monoclinic Mg2PtGe2 (20-1) surface (C2/m) by r2SCAN -> electron work function 3.7 eV
tetragonal FeNi4Zn3 (P4/mmm) by r2SCAN (remark: the magnetic order is undecided) -> maximum local moment m_max 3.13 Bohr magnetons, saturation magnetisation μ_0M_s 0.00 T, absolute value of the spin polarization at E_F 0.00 %, energy of the lowest non-ferromagnetic order relative to the ferromagnetic state -2 meV per magnetic atom
monoclinic FeRh6Al3 (001) surface (P21/m) by r2SCAN -> surface energy σ 2.3 J m-2
hexagonal Ta2V3Os (20-21) surface (P63/mmc) by r2SCAN -> surface energy σ 3.3 J m-2
trigonal Sn2Sb2Te5 (P-3m1) by vdW-DF-cx -> mean atomic volume 32 Å³/atom
monoclinic Mn6Au(P3O10)(P2O7)2 (P21/m) by r²SCAN+U -> net magnetic moment μ 0.0 Bohr magnetons per atom
trigonal BaMg2Cl6 (P-31m) by r²SCAN+rVV10 -> net magnetic moment μ 0.0 Bohr magnetons per atom
orthorhombic RbCu5S3 (Pmma) by r²SCAN+rVV10 -> calculated density 5.26 g/cm^3, energy relative to competing phases 11 meV atom⁻¹, energy of cohesion 3.87 eV atom⁻¹
tetragonal Sr5Au2O8 (I4/mmm) by r²SCANh -> mean atomic volume 15 Å³/atom; vs lab value: Sr5Au2O8 (F222): volume 14.97 Å³/atom (diffraction)
triclinic LaBN2 (P-1) by r2SCAN -> hole polaron level depth (ε_pol − E_VBM) 0.61 eV, STH binding energy 0.13 eV
zinc-blende AlAs by HSE06 -> HSE06 hole complexity factor 2.1, m_h* in the lightest direction (HSE06) 0.56 m_0, m_h* in the heaviest direction (HSE06) 0.56 m_0, smallest HSE06 direct gap between the top two valence bands near the band edge 0.00 eV, assured hole Fermi surface complexity factor (HSE06) 2.1, assured valence-band density of states effective mass at the HSE06 level 0.92 m_0
monoclinic CaGeSe2 (Pm) by r²SCAN+rVV10 -> minimum energy separation to the next conduction band for states near the CBM 0.47 eV, smallest principal value of the conduction-band effective mass tensor 0.21 m_0, heaviest principal electron mass 1.19 m_0, absolute CBM offset between spin channels 0.00 eV, energy separation to the next conduction band at the CBM 0.64 eV, smallest separation ΔE_min to the next band for near-edge hole states 1.92 eV
tetragonal La4Zn3Bi8 (101) surface (I-42m) by r2SCAN (remark: on (101), N next to La, H to La and Zn) -> ΔE‡_diss from NH3(g) (r²SCAN) 0.04 eV, energy of dissociatively adsorbed NH3 with adjacent fragments, using the r²SCAN functional -0.83 eV, E_TS(NH3 dissociation, r²SCAN) 0.038 eV
stannite Cu2HgGeTe4 by r²SCAN+rVV10 -> enthalpy of formation -0.1 eV atom⁻¹
orthorhombic Tl2Ag2GeTe4 (Fmm2) by r²SCAN+rVV10 -> calculated density 7.50 g/cm^3, energy relative to competing phases 0 meV atom⁻¹, energy of cohesion 2.97 eV atom⁻¹
orthorhombic Rb3As2Cl9 (Pnma) by r²SCAN+rVV10 -> calculated density 3.14 g/cm^3, energy relative to competing phases -31 meV atom⁻¹, energy of cohesion 3.01 eV atom⁻¹